Calculated properties

1. orthorhombic As2 Ga3 P1 [Imm2], using the In3PAs2 cell parameters: LDA bulk modulus 22 GPa
2. wurtzite copper hydride, (10-10) plane strained biaxially by -2%: GW (G0W0 from PBEsol) calculated smallest valence-to-conduction band gap at the same k-point 1.623 eV
3. trigonal ordered In0.75Ga0.25Se0.75S0.25 [P3m1]: PBE+D3(BJ) lowest optical-branch frequency at the BZ center (negative for an imaginary mode) 19.53 1/cm
4. orthorhombic ordered Sn0.5Si0.5O2 [Ima2]: r2SCAN E_f -2.16 eV/atom
5. MgY2SnS6 [P-6m2]: PBE volume per atom 24.6 Å3/atom
6. orthorhombic Br3 Cs1 Cu2 [Cmcm], [010] axis strained uniaxially by -1%: r2SCAN distance from cesium to the furthest atom in its first coordination sphere 3.841 Å, average transverse strain 0.271 %
7. W2MoVS8 [Pmm2]: GFN1-xTB (tight binding) volume per atom 16.5 Å3/atom
8. wurtzite gallium arsenide [P63mc], [1-100] axis strained uniaxially by -1.6%: GFN1-xTB (tight binding) volume per atom 23.9 Å3/atom [experiment: unstrained GaAs (F-43m): volume 22.59 Å³/atom (diffraction)]